Calculations on HfIn7Bi8 (space group #5) (two widely spaced dopants) with r²SCAN (remark: doubtful: it includes the strain energy of another functional's geometry) yield a defect pairing energy (negative when pairing is favourable) of 0.606 eV.
With HSE, we obtain for YRh2NiSi2 (space group #74) a mean density of states in a window of roughly ±0.4 eV centred on EF of 0.269 states/eV per atom.
With GGA-PBEsol, we obtain for the (10-11) surface of ZrCr6Ge6 (space group P6/mmm) (3.8 Å film) an electron work function of 4.62 eV.
Calculations on Fe substituting for Ru (site 1 of 2) in Ba4LaRu3O12 (space group R-3m) (1 in 6) with GGA-PBEsol (remark: not the ground state; doubtful) yield a ΔE_sub of -0.97 eV.
With DFT-LDA, we obtain for PuAl3 (space group #221) a mean density of states in a window of roughly ±0.4 eV centred on EF of 1.065 states/eV per atom and a maximum local spin moment of 4.738 μB.
With r²SCAN, we obtain for a (010)-oriented surface of BaIn2Ga (space group #38) (thickness t = 10.1 Å) an electron work function of 3.50 eV.
Calculations on an aluminum-for-gallium substitution (Al_Ga) in delafossite silver gallium oxide (space group #166) (1/13 substitution) with HSE yield a calculated largest spacing between adjacent energy levels near the Fermi level of 2.086 eV and a calculated energy gap between occupied and unoccupied states of 2.086 eV. Measurements on undoped AgGaO2 (R-3m) find an optical gap of 2.4 eV (powder, optical onset).
Calculations on a niobium-for-gallium substitution (Nb_Ga) in wurtzite gallium(III) phosphide (space group #186) (1/18 substitution) with GGA-PBEsol yield a total magnetization of the cell of 1.998 μB and a maximum local spin moment of 1.097 μB.
Calculations on a (11-20)-oriented surface of Y2CN2O2 (space group #164) (thickness t = 7.4 Å) with r²SCAN+rVV10 yield an E_vac − E_VBM of 4.85 eV.
With BEEF-vdW, we obtain for the neutral tungsten vacancy (V_W) in WTiC2 (space group #25) (32-atom supercell, referenced to the pure elements) (remark: doubtful: it includes the strain energy of another functional's geometry) a formation energy E_f of 4.02 eV.
With HSE, we obtain for MnFeCo3Pd3 (space group #12) a mean density of states in a window of roughly ±0.4 eV centred on EF of 0.249 states/eV per atom, a spin polarization around the Fermi energy of -16.82 % and a maximum local spin moment of 4.120 μB.
Calculations on W2Ir3Co3 (space group P-6m2) with HISS yield a mean density of states in a window of roughly ±0.4 eV centred on EF of 0.274 states/eV per atom, a spin polarization around the Fermi energy of 8.09 % and a maximum local spin moment of 2.039 μB.